Calculated properties

Formula & Space group & System & Functional & Volume per atom [Å^3/atom] & experimental value \\
\hline
Ni$_{2}$RuCo$_{7}$ & #156 & - & DFT (r2SCAN) & 11.1 & - \\
CdS & P63mc & started as P63mc & DFT (LDA) & 23.7 & CdS (F-43m): volume 24.81 Å³/atom (diffraction) \\
Fe3As2O8 & P-1 & -2% biaxial strain in the (001) plane & DFT (r2SCAN) & 12.2 & - \\
KAlTe2 & P42/m & - & SOGGA & 45.8 & - \\